First-principles data

tetragonal Sn2ZnO3 (tin zinc oxide) [P4/nmm], at a pressure of 1 GPa by r2SCAN+D3(BJ) => lattice constant a 3.848 Å, lattice constant c 13.29 Å, density 5.920 g/cm³, mean distance to the nearest neighbour 2.145 Å, shortest distance from Zn to its first shell of neighbours 1.978 Å, longest distance from Zn to its first shell of neighbours 1.978 Å
rhombohedral ordered Ge1.5Si1.5N4 [R3] by DFT (PBEsol) => lattice constant a 9.376 Å, lattice constant c 5.757 Å, density 4.707 g/cm³, mean distance to the nearest neighbour 1.765 Å
tetragonal intermetallic Dy4Ni3Bi8 [P-4m2] by DFT (PBE) => lattice constant a 4.530 Å, lattice constant c 18.77 Å
rhombohedral HgCdSTe [R3m], at a pressure of 2 GPa by DFT (PBEsol) => lattice constant a 4.303 Å, lattice constant c 21.21 Å, density 6.923 g/cm³, mean distance to the nearest neighbour 2.583 Å, shortest distance from S to its first shell of neighbours 2.516 Å, longest distance from S to its first shell of neighbours 2.563 Å
monoclinic Sr2ZrRuO6 (strontium zirconium ruthenium oxide) [C2/m], uniaxial strain ∥ [001]: -1.6% by DFT (PBE) => lattice constant a 9.869 Å, lattice constant b 5.763 Å, lattice constant c 5.667 Å, density 5.823 g/cm³, mean distance to the nearest neighbour 2.116 Å, shortest distance from O to its first shell of neighbours 1.992 Å
Zn3SO2 [Cmc21], +1.5% biaxial strain in the (001) plane by DFT (PBE) => lattice constant a 10.59 Å, lattice constant b 6.060 Å, lattice constant c 5.549 Å, density 4.852 g/cm³, mean distance to the nearest neighbour 2.083 Å, shortest distance from Zn to its first shell of neighbours 2.027 Å
orthorhombic Cu3NbSe2S2 [Cmm2] by r2SCAN meta-GGA => lattice constant a 7.763 Å, lattice constant b 8.012 Å, lattice constant c 5.572 Å, density 4.846 g/cm³, mean distance to the nearest neighbour 2.352 Å
pyrochlore Sc2Mn2O7 by PBE+U => lattice constant a 9.702 Å [lab value: a = 9.597 Å (powder X-ray diffraction)]
Zr4O7Te [Pmm2], -2.4% uniaxial strain along [010] by DFT (PBEsol) => lattice constant a 3.535 Å, lattice constant b 3.678 Å, lattice constant c 12.81 Å, density 6.027 g/cm³, mean distance to the nearest neighbour 2.100 Å, shortest distance from O to its first shell of neighbours 1.984 Å
orthorhombic Y2MnO4 (yttrium manganese oxide) [Cmce] by PBE+U => lattice constant a 5.652 Å, lattice constant b 11.96 Å, lattice constant c 5.715 Å
galena (PbS) [Fm-3m], started as rocksalt by DFT (PBEsol) => lattice constant a 5.903 Å, density 7.725 g/cm³, mean distance to the nearest neighbour 2.952 Å, shortest distance from Pb to another atom 2.952 Å [lab value: a = 5.94 Å (300 K), density = 7.5 g/cm³ (cubic)]
Ni2Cu5 [C2/m] by DFT (PBE) => lattice constant a 8.008 Å, lattice constant b 3.609 Å, lattice constant c 5.704 Å, density 8.859 g/cm³, mean distance to the nearest neighbour 2.519 Å, β of the conventional cell 98.33 °
orthorhombic TiTaSiGe [Pmmn] by r2SCAN meta-GGA => lattice constant a 3.601 Å, lattice constant b 4.632 Å, lattice constant c 7.526 Å, density 8.719 g/cm³, mean distance to the nearest neighbour 2.568 Å, shortest distance from Si to its first shell of neighbours 2.533 Å
monoclinic PtPdSe3S [P21], uniaxial strain ∥ [010]: -1.5% by rev-vdW-DF2 => lattice constant a 5.815 Å, lattice constant b 5.592 Å, lattice constant c 8.020 Å, density 7.266 g/cm³, mean distance to the nearest neighbour 2.375 Å, shortest distance from Pd to its first shell of neighbours 2.440 Å
orthorhombic intermetallic Ag3CuIn8 [C222], biaxially strained by -4.5% in the (001) plane by r2SCAN meta-GGA => lattice constant a 5.285 Å, lattice constant b 9.249 Å, lattice constant c 10.04 Å, density 8.833 g/cm³, mean distance to the nearest neighbour 2.796 Å, shortest distance from In to its first shell of neighbours 2.821 Å
monoclinic TaNbV2O10 (tantalum niobium vanadium oxide) [Pm] by DFT (PBEsol) => lattice constant a 6.846 Å, lattice constant b 3.637 Å, lattice constant c 7.536 Å, density 5.108 g/cm³, mean distance to the nearest neighbour 1.806 Å, β of the conventional cell 111.9 °